Calculated properties

orthorhombic CsPbBr3, based on the r²SCAN-rVV10 crystal structure by r2SCANh -> theoretical Eg 2.8 eV
iridarsenite (IrAs2), structure relaxed at the r²SCAN level by HSE06 -> theoretical Eg 1.3 eV; vs expt.: optical gap = 1.0 eV (arsenopyrite type, powder, 298 K, approximate value, diffuse reflectance)
CsYZnSe3 in Cmcm, #63, based on the r²SCAN-rVV10 crystal structure by an optimally tuned hybrid with spin-orbit coupling -> theoretical Eg 3.7 eV; vs expt.: band gap = 2.41 eV (orthorhombic, single crystal, (010) face)
chalcopyrite AgGaS2 in I-42d by r2SCAN0 -> theoretical Eg 3.3 eV; vs expt.: band gap = 2.65 eV